formula, symmetry, case, observed, theory, remark, result
Zn₃SSe₂, "I-4m2, #119", "(001)-plane biaxial strain: +2.4%, cell clamped out of plane", -, PBEsol+D3, -, calculated smallest direct gap 1.381 eV
SrHgF4, P4/nmm, 2 + 2 superlattice, -, DFT (r2SCAN), -, calculated energy band gap 2.51 eV
Cs2LiScCl6, P-3m1, -, -, DFT (PBEsol), -, enthalpy of formation -2.16 eV per atom
AlRhRuNb, "I-4m2, #119", -, -, DFT (PBEsol), -, elastic constant C13 200.8 GPa; elastic constant C33 301.9 GPa; elastic constant C44 102.9 GPa; Poisson's ratio (Voigt–Reuss–Hill average) 0.331; aggregate compressional wave velocity VP 6.205 km s⁻¹; polycrystalline shear wave velocity 3.116 km s⁻¹
CuCa₂O₃, "Immm, #71", (100) plane strained biaxially by +2%, "unstrained CuCa2O3 (Immm): highest zone-centre phonon 670 cm⁻¹ (powder, FTIR transmission)", vdW-DF-cx, without LO-TO splitting, ω_max(Γ) 595 1/cm
NbYO₄, "I4₁/amd, #141", [100]–[001] shear strain: +1.5%, -, PET-OMAD-S+D3(BJ) (machine-learned potential), -, energy difference ΔE with respect to the unstrained lattice 0.319 meV atom⁻¹; shear component of the stress tensor 0.470 GPa
orthorhombic TaLaO₄, -, -, volume 13.72 Å³/atom (diffraction), rev-vdW-DF2, -, volume 13.7 Å^3/atom
Li₃PSe₄, "Pmn2₁, #31", -, -, PET-MAD-S 1.6 (machine-learned potential), without LO-TO splitting, ω_max(Γ) 445 1/cm
ordered Mg₀.₅Zn₀.₅Zr₃O, "Fm-3m, #225", -, -, DFT (PBEsol), doubtful: the cell and its end members may not have kept one structure, mixing energy relative to MgZr₃O and ZnZr₃O in the Pm-3m structure 7.316 meV atom⁻¹
MoNiF₆, "R-3, #148", -, -, hybrid DFT (HSE06), -, calculated energy band gap 2.31 eV
Zn₄BaGeSi₂, "P4/mmm, #123", -, -, DFT (PBEsol), without LO-TO splitting, ω_max(Γ) 356 1/cm
ordered NaZnP₀.₅As₀.₅, "P-6m2, #187", -, -, DFT (PBEsol), -, enthalpy of formation -0.38 eV per atom
ordered Ba₀.₈Sr₀.₂O, "I4/m, #87", [110]–[001] shear strain: +3.38%, -, DFT (PBEsol), -, frequency of the lowest Γ-point optical mode (negative values denote imaginary frequencies) 51.56 1/cm; average high-frequency dielectric constant 4.230; direction-averaged n(0) 2.057
ZnRu₆Si, "P4/mmm, #123", -, -, DFT (PBEsol), -, bulk modulus 286 GPa
Rb2MnI4, I4/mmm, -, -, DFT (PBEsol), -, aggregate compressional wave velocity VP 2.279 km s⁻¹; polycrystalline shear wave velocity 1.135 km s⁻¹; elastic Debye temperature θD 110.0 K
HfRb₂Br₄I₂, "C2/m, #12", uniaxial [010] strain of -2.4%, -, PET-OMat-S (machine-learned potential), -, volume 40.8 Å^3/atom
GaZr₆Si, "P-6m2, #187", -, -, LAK, doubtful: it includes the strain energy of another functional's geometry, enthalpy of formation -0.28 eV per atom
Pt₂MnMg, "Pmmm, #47", at 1.5 GPa, -, DFT (r2SCAN), -, longest Pt bond length in the first coordination shell 2.928 angstrom; volume change -0.944 %
Ti2NbGe2Si4, C222, -, -, MACE-MPA-0 (machine-learned potential), -, bulk modulus 174 GPa
In₂ZnGeN₄, "I-42m, #121", -, -, DFT (r2SCAN), -, density 6.549 g/cm3; mean nearest-neighbour distance 1.972 angstrom; lattice constant a 4.779 angstrom; c-axis length 9.406 angstrom; average distance from the In site to its 4 nearest neighbors 2.143 angstrom
Sr2Ni2Ru2Si3Ge, C2, -, -, DFT (PBEsol), -, aggregate compressional wave velocity VP 5.367 km s⁻¹; polycrystalline shear wave velocity 3.237 km s⁻¹; elastic Debye temperature θD 413.4 K
hexagonal YSi₂, -, uniaxial [0001] strain of +0.8%, "unstrained YSi2 (phase not stated): band gap 0 eV (metallic, no gap)", hybrid DFT (HSE06), -, calculated energy band gap 0.00 eV
AuV₄, "I4/m, #87", using the Ta₄Au cell parameters, -, DFT (PBEsol), -, "near-Fermi-level density of states (DOS, window half-width ≈ 0.2 eV) 1.321 states/eV per atom"
ordered Ga₀.₄Al₀.₆N, "I4/mmm, #139", [110]–[001] shear strain: +2.4%, "Ga0.4Al0.6N (alloy, wurtzite, P63mc): band gap 4.72 eV (film, 295 K, optical transmission)", hybrid DFT (HSE06), -, calculated smallest direct gap 4.171 eV
ordered Mg₀.₂₅Cd₀.₅Hg₀.₂₅Te, "P-42m, #111", at 2 GPa, -, r²SCAN+D3(BJ), -, volume 32.8 Å^3/atom
In6As2SeS3, C2, -, -, DFT (PBEsol), -, average distance from S to its 6 nearest neighbors 2.809 angstrom; average distance from Se to its 6 nearest neighbors 2.874 angstrom
InZrY, "P6₃/mmc, #194", -, -, MS1, -, volume 25.2 Å^3/atom
SnGaMg₆, "P4/mmm, #123", -, -, DFT (r2SCAN), -, "near-Fermi-level density of states (DOS, window half-width ≈ 0.2 eV) 0.400 states/eV per atom"
Zn2SnSiN4, I-4, +1% biaxial strain in the (001) plane, -, DFT (LDA), -, calculated smallest direct gap 2.046 eV
Ga₂MnO₄, "I-4, #82", -, -, DFT (PBEsol), -, elastic constant C44 45.52 GPa; highest zone-center phonon frequency of the computed cell 692.6 1/cm; Poisson's ratio (Voigt–Reuss–Hill average) 0.360; aggregate compressional wave velocity VP 5.255 km s⁻¹; polycrystalline shear wave velocity 2.457 km s⁻¹; elastic Debye temperature θD 346.9 K
kesterite SnZnCu₂S₄, -, uniaxial [001] strain of +2%, -, GW (G₀W₀@r²SCAN), -, calculated energy band gap 0.85 eV
Ag₂Cu₂Ni, "Cm, #8", -, -, hybrid DFT (HSE06), -, calculated energy band gap 0.00 eV